B3LYP run on chalcopyrite ZnSnP2 in No. 122, (001)-plane biaxial strain: -1% finished: computed band gap = 1.96 eV; vs lab value: unstrained ZnSnP2 (I-42d): band gap = 1.67 eV (295 K, band-to-band photoluminescence)
MS-B86bl run on TiW4 in No. 87 finished: density of states within about 0.2 eV of the Fermi level = 0.561 states/eV per atom
hybrid DFT (HSE06) run on AlPO2Se2 in P1 finished: mean electron effective mass = 0.80 m_e
DFT (PBEsol) run on MgPd5Cu2 in I4/mmm finished: formation energy = -0.28 eV/atom
DFT (PBEsol) run on Ag2Ga2Se3S in Fmm2 finished: density of states within about 0.2 eV of the Fermi level = 0.046 states/eV per atom
DFT (r2SCAN) run on Mg2Al2O5 in No. 194 finished: volume = 10.1 Å³/atom
DFT (r2SCAN) run on Ti3C2N in Immm, at 9 GPa finished: longest distance from C to its first shell of neighbours = 2.132 Å, change in volume = -3.043 %
LMBJ run on Sr2LuBiO6 in No. 12 finished: computed band gap = 3.24 eV